DFT (PBEsol) run on Ge₅Si (P2₁, no. 4), point defect V(Ge)× (site 2 of 4), periodic cell with 24 atoms finished: average outward movement of the atoms coordinating the defect site = -0.329 Å, largest displacement of a host atom = 0.408 Å
DFT (r2SCAN) run on 1T-PtSe2 (P-3m1), sheet, 1 layer finished: IP = 6.0 eV
PBE+D3(BJ) run on 3R-tantalum(IV) sulfide (R3m, no. 160), atomically thin sheet, 2-layer stack finished: density of states within about 0.2 eV of the Fermi energy = 0.738 states/eV per atom
PET-MAD-S 1.6 (machine-learned potential) run on Sn7Ge3Si2 (P3m1) finished: bulk modulus B = 49 GPa
hybrid DFT (HSE06) run on SnSi5 (Imm2) finished: theoretical Eg^dir = 1.145 eV
HSE06+D3(BJ)-ATM run on MgZnSe2 (R3m) finished: theoretical Eg^dir = 2.765 eV
DFT (r2SCAN) run on Be2CdZnTe4 (Cm) finished: direction-averaged hole mass mh (harmonic mean) = 0.306 m_e
DFT-LDA run on GeSiTi₂ (C2/m, no. 12) finished: density of states within about 0.4 eV of the Fermi energy = 0.612 states/eV per atom
DFT (PBEsol) run on Re₂N (rhenium nitride) (P6₃/mmc, no. 194), (10-10) surface, 4.9 Å thick film finished: mean NN distance = 2.082 Å, extent of the slab's atomic coordinates along the surface normal = 4.348 Å, shortest nearest-neighbor distance = 2.079 Å
DFT (PBEsol) run on Si3C, (11-20) film, about 8 Å thick, with Sn for the outermost Si finished: density of states within about 0.2 eV of the Fermi energy = 0.270 states/eV per atom
DFT (r2SCAN) run on fluorite-type CoSi2 (Fm-3m) finished: density of states within about 0.2 eV of the Fermi energy = 0.323 states/eV per atom, Fermi-surface average of vF = 7.856 10⁵ m/s
r2SCAN+rVV10 run on α-BeCl2 (Ibam) (remark: doubtful: it includes the strain energy of another functional's geometry) finished: ΔEf = -1.7 eV/atom [experiment: formation enthalpy = -494 kJ/mol (SiS2 type)]
DFT (PBEsol) run on HgPbSTe (R3m), (11-20) surface, 4.8 Å film finished: surface formation energy = 0.2 J/m2
PET-OMat-S (machine-learned potential) run on intermetallic CoAuInBi (Pmn2₁, no. 31), (010) surface, 7.1 Å thick film finished: surface formation energy = 0.6 J/m2
DFT-LDA run on CrTaTe4 (Pmn21) (remark: doubtful: it includes the strain energy of another functional's geometry) finished: ΔEf = -0.1 eV/atom
BLYP run on TiCu (P-6m2), (11-20) surface, 6.8 Å film finished: density of states within about 0.2 eV of the Fermi energy = 1.262 states/eV per atom
DFT (PBEsol) run on HfIrO₈VW (Pmmm, no. 47) finished: ΔEf = -2.1 eV/atom
TPSS run on ScAlCTe (R3m), neutral H interstitial, 28-atom cell, from the pure elements (remark: doubtful: it includes the strain energy of another functional's geometry) finished: defect formation enthalpy ΔHf = -0.1 eV
revTPSS run on Ni3PtGeSi3 (Pm) (remark: doubtful: it includes the strain energy of another functional's geometry) finished: ΔEf = -0.5 eV/atom
PET-OMat-S (machine-learned potential) run on CoGeNiSi (Pmm2, no. 25) (remark: doubtful: it relaxed to a cell whose proportions differ from the given one's by over 8%) finished: softest optical mode frequency at q = 0 (negative if unstable) = 142.1 cm^-1
PET-OMat-S (machine-learned potential) run on intermetallic Hf₄PtCd (C2/m, no. 12), (100) surface, 22.6 Å thick film finished: surface formation energy = 2.1 J/m2
DFT (PBE) run on Br₂Cs₂I₄Sn (Imm2, no. 44), (110) surface, 6.9 Å thick film finished: theoretical Eg = 0.9 eV [experiment: Br2Cs2I4Sn (alloy, Fm-3m): band gap = 1.4 eV (film, from diffuse reflectance spectra)]
PET-OMAD-S (machine-learned potential) run on TiMoC (titanium molybdenum carbide) (P3m1, no. 156) (remark: doubtful: the cell is unstable against strain in DFT) finished: bulk modulus B = 212 GPa
HSE06@PBE run on HZO (Pmmn, no. 59), (010) surface, 7.2 Å thick film finished: theoretical Eg = 5.5 eV
LAK run on ilmenite-type magnesium metagermanate, point defect V(Mg)×, periodic cell with 40 atoms finished: total spin magnetic moment of the cell = 2 μ_B, max. atomic spin moment ms = 0.307 μ_B
DFT (PBEsol) run on intermetallic BiPd (P6₃/mmc, no. 194) finished: density of states within about 0.4 eV of the Fermi energy = 0.490 states/eV per atom
DFT (r2SCAN) run on S₂SeZn₃ (P3m1, no. 156), point defect Bi(Se) (site 1 of 2), substitution level 1/8 (remark: doubtful: the moment doesn't fit the electron count, so bands are partly filled on this k-mesh) finished: total spin magnetic moment of the cell = 0.556 μ_B, max. atomic spin moment ms = 0.098 μ_B
DFT (PBE) run on WTiO₄ (tungsten titanium oxide) (Cmmm, no. 65) (remark: without LO-TO splitting) finished: highest Γ-point phonon frequency = 658 cm^-1
DFT-LDA run on WMoSe₄ (tungsten molybdenum selenide) (Pmma, no. 51), atomically thin sheet, 1-layer-thick film finished: CBM depth below vacuum = 4.0 eV
DFT (PBE) run on TaNbO5 (Pmm2), neutral Nb-on-Ta antisite (5-fold site), 28-atom cell, from the pure elements (remark: doubtful) finished: defect formation enthalpy ΔHf = 0.4 eV
SevenNet-0 (machine-learned potential) run on GeO₄Sn (C2, no. 5) finished: average volume per atom = 19 Å^3/atom
PET-OMat-S (machine-learned potential) run on MoReS₂Se₂ (P2₁/m, no. 11) (remark: doubtful: it includes the strain energy of another functional's geometry) finished: ΔEf = -0.5 eV/atom